DFT results

MACE-MPA-0 (machine-learned potential) gives α-cristobalite GeO2 (space group P41212) (-0.8% biaxial strain in the (110) plane) a volume per atom of 15.9 Å^3/atom. Measurements on unstrained GeO2 (P42/mnm) find a volume of 9.26 Å³/atom (diffraction).
r2SCAN meta-GGA gives cubic trilithium bismuthide a volume per atom of 19.0 Å^3/atom.
r2SCAN meta-GGA gives Co4HfZrSi4 (space group Cmmm) a volume per atom of 13.2 Å^3/atom.
rSCAN gives WC-type tungsten mononitride a volume per atom of 10.1 Å^3/atom. Measurements on WN (P-6m2) find a volume of 10.23 Å³/atom (diffraction).
GGA-PBEsol predicts that Cd2STe (space group P3m1, trigonal) has a volume per atom of 29.4 Å^3/atom.
GGA-PBE predicts that intermetallic MnFeNi (space group P3m1, trigonal) has a volume per atom of 10.7 Å^3/atom.
optB88-vdW predicts that HgPNI2 (space group Amm2, orthorhombic) (P = 3 GPa) has a volume per atom of 27.7 Å^3/atom.
PBE+D3(BJ) gives Al3B5P8 (space group P3m1, trigonal) a volume per atom of 15.3 Å^3/atom.
GFN1-xTB (tight binding) gives In2Al3NAs4 (space group R3m, rhombohedral) a volume per atom of 21.6 Å^3/atom.
GGA-PBE predicts that In2SbAs (space group P-4m2, tetragonal) (P = 4 GPa) has a volume per atom of 30.5 Å^3/atom.
GGA-PBE predicts that AgInS2 (silver indium disulfide) (space group Pmn21, orthorhombic) (remark: doubtful: it relaxed to a cell whose proportions differ from the given one's by over 8%) has a volume per atom of 25.7 Å^3/atom. Experimentally, AgInS2 (R-3m) has a volume of 19.76 Å³/atom (diffraction).
DFT-LDA gives Ge2SiC (space group P3m1, trigonal) (P = 1.5 GPa) a volume per atom of 15.2 Å^3/atom.
GGA-PBE predicts that wurtzite CdTe (space group P63mc) has a volume per atom of 36.8 Å^3/atom. In the lab, CdTe (F-43m) shows a volume of 34.01 Å³/atom (diffraction).
GGA-PBEsol predicts that Ge7Si (space group P3m1, trigonal) has a volume per atom of 22.5 Å^3/atom.
GGA-PBE gives Ru2GeSi (space group P4/mmm, tetragonal) (P = 8 GPa) a volume per atom of 12.9 Å^3/atom.
PET-OMAD-S (machine-learned potential) gives Co6ZnGeC2 (space group P4/mmm, tetragonal) a volume per atom of 10.0 Å^3/atom.
GGA-PBEsol gives wurtzite aluminium antimonide (-0.5% biaxial strain parallel to (11-20)) a volume per atom of 29.1 Å^3/atom. In experiments on unstrained AlSb (F-43m), the volume is 28.86 Å³/atom (diffraction).
SevenNet-l3i5 (machine-learned potential) predicts that hafnium tungsten titanium oxide (HfWTi2O8) (space group Imm2, orthorhombic) has a volume per atom of 11.7 Å^3/atom.
DFT-LDA gives KZnCO3F (space group P-6m2) a volume per atom of 11.8 Å^3/atom. Measurements on KZnCO3F (P-6c2) find a volume of 13.02 Å³/atom (293 K, diffraction).
GFN1-xTB (tight binding) predicts that SnSi3C2Ge2 (space group Pmm2, orthorhombic) (+1.6% biaxial strain parallel to (001)) has a volume per atom of 17.2 Å^3/atom.
PET-OMAD-S (machine-learned potential) predicts that lanthanum bismuth aluminum oxide (LaBiAl2O6) (space group R32, rhombohedral) (-0.75% biaxial strain parallel to (0001)) has a volume per atom of 10.7 Å^3/atom.
GGA-PBEsol predicts that intermetallic Co3Au3PdZn (space group P4mm, tetragonal) has a volume per atom of 13.9 Å^3/atom.
SevenNet-l3i5 (machine-learned potential) predicts that zirconium iron tin carbide (Zr3Fe6Sn2C) (space group P-3m1, trigonal) has a volume per atom of 15.2 Å^3/atom.
PET-OMat-S+D3(BJ) (machine-learned potential) gives AgAuF4 (silver tetrafluoroaurate) (space group I4/mcm, tetragonal) (+2% biaxial strain parallel to (001)) a volume per atom of 15.4 Å^3/atom. Experiment gives unstrained AgAuF4 (I4/mcm) a volume of 15.12 Å³/atom (diffraction).
PET-OMAD-S (machine-learned potential) predicts that magnesium platinum silicide (Mg2PtSi) (space group P63/mmc, hexagonal) has a volume per atom of 16.7 Å^3/atom. In the lab, it shows a volume of 16.73 Å³/atom (diffraction).
PET-OMat-S (machine-learned potential) predicts that R8 germanium (-2.25% biaxial strain parallel to (11-20)) has a volume per atom of 21.0 Å^3/atom. In the lab, unstrained Ge (Fd-3m) shows a volume of 22.63 Å³/atom (298 K, diffraction).
rev-vdW-DF2 predicts that Ge2Fe2O5 (space group P-3m1, trigonal) has a volume per atom of 12.1 Å^3/atom.
SevenNet-0 (machine-learned potential) gives Fe4N (space group Pm-3m) a volume per atom of 10.0 Å^3/atom. Experimentally, Fe4N (P-43m) has a volume of 10.89 Å³/atom (diffraction).
DFT-LDA gives Sc2AlN3 (space group I4/mmm) a volume per atom of 10.1 Å^3/atom.
MACE-MPA-0 (machine-learned potential) gives Mg2ZnO3 (space group C2/m) (-1.5% biaxial strain in the (001) plane) a volume per atom of 9.6 Å^3/atom.
GGA-PBEsol gives BaAl2HfO6 (space group P4/mmm) a volume per atom of 10.4 Å^3/atom.
PBEsol+U predicts that rock-salt neodymium monosulfide (uniaxial [001] strain of -2.4%) has a volume per atom of 22.3 Å^3/atom. Measurements on unstrained NdS (Fm-3m) find a volume of 22.92 Å³/atom (diffraction).